r²SCANh gives Co3V in P63/mmc a volume per atom of 11.9 Å^3/atom. Experiment gives Co3V (P6/mmm) a volume of 11.21 Å³/atom (diffraction).
BLYP gives inverse spinel NFO in Imma an incompressibility of 161 GPa. In the lab, NiFe2O4 (Fd-3m) shows a bulk modulus of 187.7 GPa (polycrystal, 298 K, adiabatic).
revPBE predicts that Ag2Lu in I4/mmm has a volume per atom of 21.3 Å^3/atom.
MS2 predicts that anglesite (lead sulphate) in Pnma has a volume per atom of 13.2 Å^3/atom.
r²SCAN+U predicts that manganese(II) orthosilicate in Pnma has a longitudinal sound speed cl of 6.96 km s⁻¹, a transverse elastic wave velocity of 3.58 km s⁻¹ and a ΘD of 525 K. Experimentally, Mn2SiO4 (Pnma) has a longitudinal speed of sound of 6.988 km/s (olivine, single crystal, 298 K, Hill average of single-crystal constants, resonance), a transverse speed of sound of 3.636 km/s (olivine, single crystal, 298 K, Hill average of single-crystal constants, resonance) and a Debye temperature of 535.2 K (olivine, single crystal, 298 K, from elastic constants, Hill average of single-crystal constants, resonance).
r²SCAN+rVV10 gives NiCr2O4 in Fd-3m (remark: in the listed cell's axes, as a mean over any domains of the calculated Imma structure) a stiffness matrix element C11 of 261 GPa, a stiffness matrix element C12 of 172 GPa, a stiffness matrix element C13 of 172 GPa, a stiffness matrix element C33 of 261 GPa, a stiffness matrix element C44 of 82.7 GPa and a stiffness matrix element C66 of 82.7 GPa. In the lab, it shows a C11 of 252 GPa (spinel), a C12 of 140 GPa (spinel) and a C44 of 83.5 GPa (spinel).
B3LYP gives CaN2Zn2 in P-3m1 (r2SCAN-optimized structure) a theoretical smallest direct gap of 2.33 eV. In experiments on it, the band gap is 1.9 eV (crystalline CaN2Zn2, powder, 300 K, optical absorption).
r²SCAN+D4 predicts that CsOH in Cmc21 has a cell length a of 4.316 Å, a unit-cell parameter b of 11.379 Å and a unit-cell parameter c of 4.474 Å.
revTPSS gives CaZn2 in Imma a stiffness matrix element C33 of 74.2 GPa, a stiffness matrix element C44 of 25.1 GPa and a stiffness matrix element C66 of 18.8 GPa.
r²SCAN+D3 predicts that delafossite LaCuO2 in R-3m has a volume per atom of 17.9 Å^3/atom. When it is measured, the volume is 18.10 Å³/atom (diffraction).
AM05 gives α-caesium antimony chloride in P321 a cell length a of 7.892 Å and a unit-cell parameter c of 9.384 Å. Experimentally, it has a = 7.633, c = 9.345 Å (diffraction).
r²SCAN+D3 predicts that β-tripotassium hexafluoroaluminate in I4/m has a volume per atom of 14.8 Å^3/atom.
r²SCAN0 predicts that C15 Bi2Rb has a volume per atom of 36.9 Å^3/atom.
PBE0 gives strontium gallate in P21/c a formation energy of -2.35 eV/atom.
optB86b-vdW predicts that gamma′-trinickel aluminide has a stiffness matrix element C33 of 259 GPa, a stiffness matrix element C44 of 135 GPa and a stiffness matrix element C66 of 135 GPa. In experiments on Ni3Al (Pm-3m), the C44 is 125 GPa (quoted from Yoo).
vdW-DF-cx gives C15 HfZn2 in Fd-3m a spin contribution to the Hf magnetic moment of 0.35 μ_B.
r²SCAN+rVV10 gives C15 Co2Zr a cell length a of 6.922 Å. Experiment gives it a = 6.94 Å (MgCu2 type).
revPBE+D3 gives Th3P4-type Nd3Te4 (remark: 4f moments left out) a net magnetization of 0.00 μ_B/atom.
PBEsol predicts that EuMg2Sb2 in P-3m1 has a spin contribution to the Eu magnetic moment of 6.83 μ_B.
MS2 gives Cu2CdSiS4 in Pmn21 a formation energy of -0.48 eV/atom.
B3LYP gives η′-Cu6Sn5 a stiffness matrix element C33 of 110 GPa, a stiffness matrix element C44 of 18.3 GPa and a stiffness matrix element C66 of 27.3 GPa.
HSE06 predicts that rocksalt barium monotelluride in Fm-3m has a formation energy of -2.05 eV/atom. As measured, it has a formation enthalpy of -269.6 kJ/mol, or -1.397 eV/atom.
PBE gives NaClO3 in P213 a volume per atom of 15.1 Å^3/atom. Measurements on NaClO3 (P213) find a volume of 14.12 Å³/atom (diffraction).
revTPSS gives 1T-titanium(IV) sulfide in P-3m1 a theoretical bandgap energy of 0.00 eV. Experiment gives it a band gap of 0.17 eV (1T).